Calculated properties

formula  space group  system  observed  functional  remark  result
wurtzite InP  P6<sub>3</sub>mc, #186  -  InP (P63mc): a = 4.142, c = 6.801 Å (nanostructure, X-ray diffraction); InP (cubic, F-43m): density = 4.79 g/cm³  GGA-PBEsol  -  unit-cell edge length a 4.149 angstrom; c-axis length 6.811 angstrom; ρ 4.768 g/cm^3; mean NN distance 2.543 angstrom; shortest P–neighbor distance in the first coordination shell 2.543 angstrom; d<sub>max</sub> from P to its first coordination shell 2.551 angstrom
N<sub>2</sub>SiZn  P-6m2, #187  -  -  r²SCAN+D3(BJ)  doubtful  density of states within about 0.2 eV of the Fermi energy 0.057 states/eV per atom
EuCuZn4  Cmmm  -  -  PBE+U  -  calculated E<sub>g</sub> sampled on the k-grid (possibly larger than the full-zone gap, set to 0 when less than 0.1 eV) 0.00 eV
AlB<sub>2</sub>N<sub>3</sub>  Cmc2<sub>1</sub>, #36  under 8 GPa pressure  -  GLLB-SC  -  m<sub>e</sub>* 0.88 m_0
NbSi<sub>2</sub>W  Pmc2<sub>1</sub>, #26  -  -  MACE-MPA-0 (machine-learned potential)  -  frequency of the lowest Γ-point optical mode (negative values denote imaginary frequencies) 34.69 cm-1
TiW5  Cmmm  at 3 GPa  -  r²SCAN  -  density of states within about 0.2 eV of the Fermi energy 0.595 states/eV per atom
AgCu<sub>7</sub>O<sub>4</sub>  C2/m, #12  biaxial ε<sub>∥</sub> = +3%, (001) plane  -  GGA-PBEsol  -  d<sub>max</sub> from O to its first coordination shell 1.857 angstrom; perpendicular strain ε<sub>⊥</sub> along the (001) normal -4.997 %
HfO<sub>2</sub>S<sub>3</sub>SeZr  -  two-dimensional crystal, +1% in-plane biaxial strain  -  GGA-PBE  -  mean NN distance 2.121 angstrom; vertical height h between the lowest and highest atoms 6.227 angstrom; shortest Se–neighbor distance in the first coordination shell 1.911 angstrom; d<sub>max</sub> from Se to its first coordination shell 1.911 angstrom
Ge<sub>2</sub>Si<sub>3</sub>Sn  P3m1, #156  biaxial ε<sub>∥</sub> = +1.2%, (0001) plane  -  GGA-PBEsol  -  frequency of the lowest Γ-point optical mode (negative values denote imaginary frequencies) 52.40 cm-1
Hg<sub>3</sub>Pb<sub>3</sub>Se<sub>8</sub>Zn<sub>2</sub>  Cmm2, #35  -  -  PET-OMat-S (machine-learned potential)  -  V/N 32.2 Å³/atom
Ga<sub>2</sub>Nb<sub>3</sub>Zr<sub>3</sub>  Pmm2, #25  -  -  PET-MAD-S 1.6 (machine-learned potential)  -  shear modulus (VRH average) 48.82 GPa; Young's modulus (Voigt–Reuss–Hill average) 127.0 GPa
MnTe<sub>2</sub>Zn  R-3m, #166  -  -  MACE-MPA-0 (machine-learned potential)  -  compression modulus 50 GPa
Lu<sub>3</sub>NSc  Pm-3m, #221  under 1.5 GPa pressure  -  SCAN  -  density of states within about 0.2 eV of the Fermi energy 1.169 states/eV per atom
AlN<sub>2</sub>Sc  P4/mmm, #123  -  -  GGA-PBEsol  -  compression modulus 227 GPa
K4NiV2O6  C2/m  -  -  PBE+U  -  net magnetic moment μ 0.00 μB per atom
HfO<sub>4</sub>Zr  Pnc2, #30  using the ZrTiO<sub>4</sub> cell parameters  -  GGA-PBEsol  -  frequency of the lowest Γ-point optical mode (negative values denote imaginary frequencies) -104.7 cm-1; orientationally averaged electronic relative permittivity ε<sub>r</sub>,∞ 5.049; long-wavelength index of refraction (isotropic average) 2.247
IrNi<sub>2</sub>PtSi<sub>4</sub>  Pm, #6  -  -  r²SCAN  doubtful: it includes the strain energy of another functional's geometry  E<sub>f</sub> -0.61 eV per atom
IrZr<sub>2</sub>  I4/mcm, #140  biaxial ε<sub>∥</sub> = +1%, (001) plane  -  r²SCAN  -  perpendicular strain ε<sub>⊥</sub> along the (001) normal -0.743 %
VSe2  Pnnm  -  -  GGA-PBE  -  net magnetic moment μ 0.36 μB per atom
As<sub>2</sub>Cl<sub>2</sub>FeNb  P-6m2, #187  -  -  GGA-PBE  -  density of states within about 0.2 eV of the Fermi energy 0.572 states/eV per atom; spin polarization P close to the Fermi level 22.57 %; max. atomic spin moment m<sub>s</sub> 0.296 Bohr magnetons
marcasite-type P<sub>2</sub>Ru  Pnnm, #58  -  -  PET-MAD-S 1.6+D3(BJ) (machine-learned potential)  -  compression modulus 148 GPa
O<sub>4</sub>TiZr  P-4m2, #115  -  O4TiZr (Pbcn): formation enthalpy = -2024.1 kJ/mol (298 K)  GGA-PBEsol  -  E<sub>f</sub> -3.23 eV per atom
quartz-type GaO<sub>4</sub>P  -  -  -  GLLB-SC  doubtful  hole eff. mass (directional harmonic avg.) 3.584 m_0
BiLi<sub>2</sub>NbO<sub>6</sub>  R-3, #148  -  -  GGA-PBE  doubtful: it includes the strain energy of another functional's geometry  E<sub>f</sub> -1.87 eV per atom